Computed values

HSE06 gives orthorhombic InAu3Pd in No. 63 a calculated band gap of 0.0 eV.
HSE06 gives Y_Nb (q = 0) in triclinic Nb2Y2C3 in No. 2 (35-atom supercell, elemental reference states) (remark: doubtful: it includes the strain energy of another functional's geometry) a formation energy of 0.9 eV.
HISS+SOC predicts that layered perovskite Sr2RuO4 in I4/mmm (remark: doubtful) has a calculated smallest direct gap of 2.054 eV.
r2SCAN gives tetragonal AlCdZnAgS4 in No. 82 a shear modulus (Hill average) of 23.16 GPa, a Young's modulus (Hill average) of 62.61 GPa, a highest zone-centre vibration of the computed cell of 430.3 cm⁻¹, an energy of mixing from AgZn2AlS4 and AgCd2AlS4 in the I-42m structure of -2.960 meV/atom, a Poisson's ratio (Hill average) of 0.352 and a longitudinal speed of sound in a polycrystal of 4.901 km/s.
PET-OMAD-S (machine-learned potential) predicts that Na_Zr in hexagonal ZrHfAsP in No. 186 (site fraction 1/8) has a substitution energy of 2.7 eV.
mBJ predicts that monoclinic Hg2Ag4SeSI4 in No. 8 has a hole mass (harmonic mean over directions) of 3.637 m_e.
PBEsol gives V_Fe (q = 0) (next to 2 Fe and 10 Pd) in orthorhombic Pd5Fe3 in No. 65 (32-atom host supercell) a density of states within about 0.4 eV of the Fermi level of 0.866 states/eV per atom, a spin polarisation near the Fermi level of -51.91 %, a net spin moment of the cell of 40.28 μB and a largest spin moment on one atom of 3.140 μB.
PBEsol predicts that a neutral O vacancy (site 2 of 2) in La2NiGaO6 in C2/m (40-atom cell) has a largest spin moment on one atom of 1.257 μB.
PBEsol predicts that Ru_Si in thortveitite (Sc2Si2O7) (site fraction 1/8) has a substitution energy of 7.5 eV.
r²SCAN+SOC predicts that Ge_In in tetragonal InPdTiMg in No. 99 (site fraction 1/8) has a density of states within about 0.4 eV of the Fermi level of 0.718 states/eV per atom.
vdW-DF-cx predicts that Bi_Ca (site 1 of 2) in monoclinic MoCaO4 in No. 12 (site fraction 1/4) has a net spin moment of the cell of 1 μB and a largest spin moment on one atom of 0.553 μB.
r2SCAN predicts that orthorhombic Ga3Ir2Ba in No. 63 has a density of states within about 0.4 eV of the Fermi level of 0.401 states/eV per atom.
HSE03 gives a two-dimensional crystal of trigonal ZrCl in No. 164 (layer count 2) a density of states within about 0.2 eV of the Fermi level of 0.510 states/eV per atom.
PBEsol gives Ge_Mg in calcium titanate-type Al2MgO4 (site fraction 1/6) a substitution energy of 4.9 eV.
SevenNet-0 (machine-learned potential) gives Bi2Sb4O8BrCl in I4/mmm an elastic constant C44 of 6.65 GPa, a Poisson's ratio (Hill average) of 0.343, a longitudinal speed of sound in a polycrystal of 3.539 km/s, a transverse speed of sound in a polycrystal of 1.730 km/s and an elastic Debye temperature of 224.2 K.
BEEF-vdW predicts that orthorhombic CuMo5Nb6 (001) in No. 71 (slab thickness = 20.2 Å) has a work function of 4.9 eV.
PBEsol predicts that tetragonal SnYb2Ge2 in No. 127 (remark: doubtful: two programs disagree under PBEsol) has a density of states within about 0.4 eV of the Fermi level of 4.113 states/eV per atom.
HISS predicts that monoclinic Cd3SeTe2 (010) in No. 9 (slab thickness = 6.7 Å) has a calculated smallest direct gap of 2.478 eV.
vdW-DF2 predicts that Sb_Se (site 1 of 2) in monoclinic Ga2Ag2Se3Te in No. 5 (site fraction 1/12) has a substitution energy of 1.3 eV.
r2SCAN gives monoclinic Cu3Ni6Ru4Co2 in No. 12 a density of states within about 0.4 eV of the Fermi level of 0.940 states/eV per atom, a spin polarisation near the Fermi level of -28.94 % and a largest spin moment on one atom of 1.676 μB.
HSE06 gives tetragonal Ni12TiSb3 in No. 123 an elastic constant C33 of 257.9 GPa, an elastic constant C44 of 80.23 GPa and a Poisson's ratio (Hill average) of 0.340.
r2SCAN predicts that tetragonal InZr2Mg (100) in No. 139 (slab thickness = 6.5 Å) has a surface energy of 1.5 J/m2.
DD-RSH-CAM gives Na_i (q = 0) in triclinic AgNaCl6 in No. 2 (32-atom host supercell) a calculated gap between filled and empty levels of 0.611 eV, a net spin moment of the cell of 1 μB and a largest spin moment on one atom of 0.421 μB.
r2SCAN gives Pt6Al3In5Si in R3 a transverse speed of sound in a polycrystal of 2.034 km/s and an elastic Debye temperature of 258.1 K.
PBEsol gives tetragonal Al2MnV in No. 123 a lattice constant a of 2.675 Å and a lattice constant c of 7.485 Å.
HSE06 gives tetragonal SnCrO4 (100) in No. 119 (slab thickness = 7.6 Å) an ionization potential of 7.0 eV.
PBEsol gives a neutral Pt-on-Zn antisite (9-fold site) in Y2PtZn5 in P21/m (32-atom cell, from the pure elements) a formation energy of -0.9 eV.
PBEsol gives V_O (q = 0) (next to 1 Ti and 1 Zr) in tetragonal TiZrBa2O6 in No. 99 (30-atom host supercell) (remark: doubtful: it relaxed to a cell whose proportions differ from the given one's by over 8%) a calculated widest gap near the Fermi level of 2.278 eV and a calculated gap between filled and empty levels of 0.000 eV. Measurements on undoped TiZrBa2O6 (alloy, Pm-3m) find a band gap of 3.3 eV (diffuse reflectance).
r2SCAN gives Zn_Pt (q = 0) (4-fold site) in tetragonal ZnPt7Si2 in No. 139 (30-atom supercell, elemental reference states) a formation energy of 1.2 eV.
LDA gives V_Hg (q = 0) (site 2 of 2) in triclinic Hg2Cd2PbSe5 in No. 1 (30-atom supercell, elemental reference states) (remark: doubtful: it includes the strain energy of another functional's geometry) a formation energy of 2.0 eV.
HSE06+D3 predicts that monoclinic Zr2Hf3S8Te2 in No. 8 has a calculated band gap of 0.5 eV.
PBEsol predicts that Te_Se (site 1 of 2) in orthorhombic CuBSe2 in No. 33 (site fraction 1/16) has a substitution energy of 0.8 eV.